Calculated properties

formula  space group  case  method  remark  result  measured
CGe₄Si₅  R3m  (112̄0) surface plane, thickness t = 7.5 Å  r²SCAN  -  computed E_gap 0.00 eV  -
Fe  Fm-3m  (111) surface, 15.7 Å film  LDA  doubtful  near-Fermi-level density of states (DOS, window half-width ≈ 0.2 eV) 1.757 states/eV per atom  -
HfTe2  P-3m1  sheet, 2 layers  LDA (VWN)  -  computed E_gap 0.00 eV  -
AlSi₂Y₂  Immm  (100) surface plane, thickness t = 8.1 Å  PW91  doubtful: it includes the strain energy of another functional's geometry  surface energy 1.37 J m-2  -
O₉Pb₃SnTi₂  Cmm2  neutral vacant O site (next to 2 Ti), 30 atoms per supercell  PBE  -  mean outward displacement of first-shell atoms from the defect site 0.158 angstrom; maximum host-atom displacement 0.293 angstrom  -
Cl₂INa₃  P3̄m1  neutral interstitial H atom, +2.4% biaxial epitaxial strain on (0001) (ordered-phase indexing), 24-atom simulation cell  PBEsol  -  total spin moment per cell 1 μB; maximum site-projected spin moment 0.462 μB  -
L12 MnNi₃  Pm3̄m  (111) surface plane, thickness t = 8.1 Å  PBE  -  near-Fermi-level density of states (DOS, window half-width ≈ 0.2 eV) 1.138 states/eV per atom; electron spin polarization in an energy window around EF -15.37 %; maximum site-projected spin moment 3.531 μB  -
Al₈S₃Se₅  P3m1  neutral vacant Al site (site 5 of 8), 48-atom host supercell, chemical potentials taken from the elemental phases  PET-OMat-S+D3(BJ) (machine-learned potential)  -  ΔEf 2.53 eV  -
ClNaO₃  P2₁/m  (001) surface plane, thickness t = 18.7 Å  PBEsol  -  E_vac − E_CBM 1.73 eV  -
O₂Ru  P4₂/mnm  neutral interstitial F atom, supercell size: 24 atoms, chemical potential limit: O-rich  SevenNet-0 (machine-learned potential)  -  ΔEf 0.17 eV  -
Cd₃Na  Fm3̄m  neutral vacant Na site, 32 atoms per supercell  PBE  -  near-Fermi-level density of states (DOS, window half-width ≈ 0.4 eV) 0.328 states/eV per atom  -
4H-CdI2  P63mc  sheet, 1 layer  LDA  -  electron band mass 0.42 m₀  -
Hf₂S₂Se₄Zr  Cm  ultrathin sheet, 1 ML  PBE+D3(BJ)  -  valence band maximum below the vacuum level 5.63 eV  -
collapsed tetragonal As₂CaFe₂  -  (100) surface plane, thickness t = 3.9 Å  optB88-vdW  doubtful  near-Fermi-level density of states (DOS, window half-width ≈ 0.2 eV) 1.074 states/eV per atom  -
Ag3In  -  (10-10) film, about 8 Å thick  LDA  -  E_vac − EF 4.57 eV  -
CoFe  -  (010) film, about 8 Å thick ({110} on the underlying cubic axes), with Al for the outermost Fe  PBEsol  -  near-Fermi-level density of states (DOS, window half-width ≈ 0.2 eV) 0.927 states/eV per atom; electron spin polarization in an energy window around EF -50.17 %; maximum site-projected spin moment 2.348 μB  -
Bi₂GeSe₂Te₂  R3m  -  rev-vdW-DF2  -  E_f -0.23 eV per atom  -
HfSiO4  I41/amd  (110) surface, 9.4 Å film  PBE  -  average nearest-neighbor distance 1.726 angstrom; height difference between the highest and lowest nuclei in the film 8.910 angstrom; minimum distance between any two atoms 1.631 angstrom  -
ZnGeN2  P3m1  neutral Zn vacancy, 36-atom cell, from the pure elements  PBEsol  -  ΔEf 3.91 eV  -
Pb₂SSe  C2/m  (010) surface plane, thickness t = 6.3 Å  LDA  -  E_vac − EF 4.46 eV  -
P₂W  Cmc2₁  (010) surface plane, thickness t = 5.6 Å  PET-OMAD-S (machine-learned potential)  -  surface energy 1.36 J m-2  -
zinc-blende CSi  -  (110) surface plane, H-terminated 4.6 Å slab  LDA  -  valence band maximum below the vacuum level 5.41 eV  -
HfSi₄TiW₂  Pmm2  neutral Ti-on-Hf antisite defect, 32 atoms per supercell  LDA  -  mean outward displacement of first-shell atoms from the defect site -0.038 angstrom; maximum host-atom displacement 0.060 angstrom  -
CaCl₂  Fm3̄m  neutral interstitial O atom, supercell size: 24 atoms, chemical potential limit: Cl-rich  LAK  doubtful: it includes the strain energy of another functional's geometry  ΔEf 0.90 eV  -
TaTe₄W  P6̄m2  Fe on the W site, substituted fraction x = 1/4  PBE  doubtful: it includes the strain energy of another functional's geometry  ΔE_sub 0.81 eV  -
Pb₃Se₂Te  C2/c  (010) surface plane, thickness t = 6.6 Å  r²SCAN  -  average nearest-neighbor distance 3.038 angstrom; height difference between the highest and lowest nuclei in the film 4.635 angstrom; minimum distance between any two atoms 2.994 angstrom  -
Ag₃AsS₄  Pmn2₁  -  HSE06@PBE  -  computed E_gap 1.32 eV  -
Al₂CoCu  P4/mmm  neutral vacant Al site, 32-atom host supercell, chemical potentials taken from the elemental phases  SevenNet-l3i5 (machine-learned potential)  doubtful: it relaxed to a cell whose proportions differ from the given one's by over 8%  ΔEf 2.40 eV  -
B₂MgO₆Sr₂  C2/m  -  PBEsol  -  computed smallest direct gap 4.687 eV  optical gap 7.21 eV (single crystal, UV cut-off edge in transmission)
zinc-blende InP  F-43m  (110) surface, 12.5 Å film  SevenNet-0+D3(BJ) (machine-learned potential)  -  surface energy 0.75 J m-2  surface energy 0.86 J/m² ((110) face, fracture surface energy)
LaO₃Y  P2₁/m  -  MACE-MPA-0 (machine-learned potential)  -  atomic volume 15.2 A^3/atom  -
Cu₂Pt  I4/mmm  (100) surface plane, thickness t = 5.5 Å  PBE  -  E_vac − EF 5.13 eV  -